Computed values

According to PET-OMat-S (machine-learned potential), Mo4GaSe8 [F-43m] (+0.8% biaxial strain in the (001) plane) has a volume per atom of 21 A^3/atom. Measurements on unstrained Mo4GaSe8 (F-43m) find a volume of 20.20 Å³/atom (65 K, diffraction).

At the GGA-PBEsol level, double perovskite strontium zinc tungstate [P2$_1$/c] shows a volume per atom of 12 A^3/atom. Experiment gives it a volume of 12.52 Å³/atom (diffraction).

According to SevenNet-0 (machine-learned potential), PtCo$_2$Nb [P4/mmm] has a volume per atom of 14 A^3/atom.

According to PET-MAD-S 1.6 (machine-learned potential), tungsten mononitride [P6$_3$mc] has a volume per atom of 12 A^3/atom. As measured, WN (P-6m2) has a volume of 10.23 Å³/atom (diffraction).

According to LDA, nickel iodide [R$\bar{3}$m] (at 3 GPa) has a volume per atom of 24 A^3/atom.

According to GGA-PBEsol, cobalt monoboride [Pnma] (-0.75% (001) biaxial strain) has a volume per atom of 7 A^3/atom. Experiment gives unstrained CoB (Pnma) a volume of 7.86 Å³/atom (diffraction).

At the TPSS level, SnHgSeTe [Ima2] (at 6 GPa) shows a volume per atom of 24 A^3/atom.

According to MACE-MPA-0 (machine-learned potential), half-Heusler titanium cobalt antimonide has a volume per atom of 17 A^3/atom.

According to GGA-PBEsol, K2TiWO6 [P4/mmm] has a volume per atom of 12 A^3/atom.

According to rigid-ion Morse (force field), Li2CaSiO4 [P3121] has a volume per atom of 11 A^3/atom. Measurements on Li2CaSiO4 (I-42m) find a volume of 10.33 Å³/atom (diffraction).

According to MACE-MPA-0 (machine-learned potential), NaBiS2 [R-3m] (+0.75% biaxial strain in the (0001) plane) has a volume per atom of 25 A^3/atom.

At the PBE+D3(BJ) level, NbReS4 [P-6m2] shows a volume per atom of 18 A^3/atom.